Calculated properties

Q: What does PBEsol give for the point defect Sr(Np) in NpH3 (space group P-3m1, no. 164) (1 of 12 replaced)?
A: The cell parameter a is 3.637 Å, the lattice parameter c is 6.508 Å, the doped-site bond distance d_avg, averaged over the 11 nearest neighbours is 2.401 Å and the change in cell volume per atom is 1.557 %.

Task: estimate the CHGNet 0.3.0 (machine-learned potential) result for RuNi5 (001) (space group Pmmn, no. 59) (film thickness 10.0 Å).
Answer: surface energy γ 2.10 J m-2

Task: estimate the PBEsol result for Zr substituting for In (11-fold site) in Ni2In3 (space group P-3m1) (1 in 27).
Answer: density of electronic states g(E) within roughly 0.4 eV on either side of the Fermi level 0.366 states/eV per atom

Task: estimate the HSEsol result for an ultrathin sheet of GeS (space group P3m1, no. 156) (1-layer) (remark: doubtful).
Answer: IP 7.13 eV
Experiment gives GeS (orthorhombic (GeS-type, Pnma)) an ionisation energy of 5.7 eV (photoemission).

Task: estimate the MS0 result for an ultrathin sheet of HfTe (space group P4/nmm, no. 129) (2-layer-thick film).
Answer: density of electronic states g(E) within roughly 0.2 eV on either side of the Fermi level 0.681 states/eV per atom

Task: estimate the r2SCAN-L result for Ca2AgZn3Sn4 (space group C222, no. 21).
Answer: density of electronic states g(E) within roughly 0.4 eV on either side of the Fermi level 0.250 states/eV per atom

Q: What does r2SCAN give for the neutral point defect V(Cd) in CsK2CdF5 (space group Immm, no. 71) (supercell of 36 atoms)?
A: The mean outward displacement of first-shell atoms from the defect site is 0.216 Å and the maximum atomic displacement in the host lattice is 0.275 Å.

Q: What does r2SCAN give for the point defect Pd(Ru) (site 1 of 2) in Hf5Ru3 (space group P4/mmm, no. 123) (1 of 12 replaced)?
A: The cell parameter a is 3.244 Å, the lattice parameter c is 13.74 Å, the doped-site bond distance d_avg, averaged over the 8 nearest neighbours is 2.837 Å and the change in cell volume per atom is 0.440 %.

Q: What does EAM (force field) give for PdCu2Al (110) (space group F-43m, no. 216) (film thickness 4.2 Å)?
A: The surface energy γ is 1.39 J m-2.

Q: What does HSE06 give for TiMo2 (space group P-3m1, no. 164) (remark: doubtful: it includes the strain energy of another functional's geometry)?
A: The ΔHf is -0.10 eV/atom.

Q: What does PBEsol give for KGeVCl6 (space group P312, no. 149)?
A: The ΔHf is -1.33 eV/atom.

Task: estimate the vdW-DF2 result for VMoN (space group P4/nmm, no. 129).
Answer: density of electronic states g(E) within roughly 0.2 eV on either side of the Fermi level 0.629 states/eV per atom